Computed values

Formula & Symmetry & Case & Method & Remark & Result & measured \\
\hline
FeNi₃ & No. 194 & (0001)-oriented surface, 6.0 Å thick film & r²SCAN & - & mean nearest-neighbour (NN) spacing 2.447 Å; film thickness t from the outermost nuclear positions 3.979 Å; smallest interatomic separation 2.444 Å & - \\
Mg₂RhSi & No. 194 & (10-10)-oriented surface, 10.8 Å thick film & r2SCAN+rVV10 & - & WF 3.74 eV & - \\
Al2Te2ClBr & Cm & neutral Al vacancy (next to 1 Br), 36-atom cell, from the pure elements & HSE06+D3(BJ) & doubtful: it includes the strain energy of another functional's geometry & ΔE_f 3.70 eV & - \\
orthorhombic HfO₃Sr & No. 62 & vanadium on the Sr site, sublattice concentration 1/8 & r²SCAN & doubtful & computed largest gap near E_F 2.394 eV & HfO3Sr (Pnma): band gap 6.1 eV (film, spectroscopic ellipsometry) \\
TaMoReSe6 & Cm & sheet, 1 layer & optB88-vdW & - & E_form -0.55 eV atom⁻¹ & - \\
HfSiC2 & P63mc & B substituting for Si (site 2 of 2), 1 in 12 & HSE & doubtful: it includes the strain energy of another functional's geometry & substitution energy E_sub 3.75 eV & - \\
AlMn₂Mo & - & film with its surfaces parallel to the (110) planes, approximately 8 Å thick, with In on the outermost Al sites & LDA & - & magnetic moment per atom 0.53 μ_B/atom & - \\
GeO₈Si₂Sn & No. 1 & - & LDA & doubtful: it includes the strain energy of another functional's geometry & E_form -2.33 eV atom⁻¹ & - \\
Cd₂HgMgSe₄ & No. 121 & - & HSE & - & E_form -0.81 eV atom⁻¹ & - \\
KB2SbO6 & R-3 & neutral Li interstitial, 40-atom cell & GGA-PBEsol & - & computed largest gap near E_F 2.289 eV; computed E_LUMO − E_HOMO 0.105 eV & - \\
CdMg₃O₇Zn₃ & No. 8 & point defect V_Mg⁰ (site 3 of 3), supercell of 28 atoms & GGA-PBEsol & - & net spin magnetization integrated over the cell 2 μB; largest atomic spin magnetic moment 0.403 μB & - \\
Ca₂LaN₂ & No. 12 & - & LDA & - & mean density of states in a window of roughly ±0.4 eV centred on E_F 0.241 states/eV per atom & - \\